Within r2SCAN+rVV10, GaTeSe2 [P1] is found to have a band gap pressure coefficient of -195 meV/GPa, a theoretical band gap volume deformation potential of 3.43 eV, a theoretical a_V (lowest direct gap) of 3.15 eV and a bulk modulus of elasticity of 17.6 GPa.

When PtAs2 (Pa-3) is measured, the volume is 17.70 Å³/atom (diffraction). PtAs2 [Pnnm] was studied in r2SCAN, where its volume per atom equals 18.7 Å^3/atom.

Within r2SCAN, LaNi5B2 [Immm, #71] is found to have an Im ε_inter at ħω = 3 eV of 14 and an Im ε_inter at ħω = 5 eV of 6.0.

Within r2SCAN+rVV10, Ba3BiO [Pm-3m] is found to have a formation energy from the elements of -1.75 eV/atom.